Simulation summary

| crystal | space group | system | functional | volume [Å³/atom] | experimental value |
|---|---|---|---|---|---|
| cubic Co8 Ni8 Si7 Ti6 | Fm-3m | - | r2SCAN | 12 | - |
| monoclinic Li1 Mn1 Mo2 O8 | C2/m | - | r²SCAN+U | 13 | - |
| EuB2O3F2 | P321 | - | r²SCAN+rVV10 | 10 | - |
| CrNi3B5 | Cmcm | - | r2SCAN | 8 | - |
| Rb2Ni2Br3Cl3 | P63/mmc | - | r²SCAN+rVV10 | 26 | - |
| tetragonal As1 S1 Th1 | P4/nmm | - | PBE | 23 | - |
| hexagonal C2 Rh3 Sr3 | P-62m | no spin | r2SCAN | 20 | - |
| monoclinic Hf1 Ta3 Te6 | Cm | - | r²SCAN+rVV10 | 27 | - |
| orthorhombic Cu3 In4 N5 Sr8 | Immm | - | PBE | 23 | volume 22.43 Å³/atom (diffraction) |
| monoclinic F7 Hg1 Y2 | C2/m | - | PBE | 14 | - |
| tetragonal Ca2 Co1 Mn2 Si3 | P4/nmm | - | r2SCAN | 18 | - |
| VO2(M1) | - | - | PBE | 10 | volume 9.84 Å³/atom (diffraction) |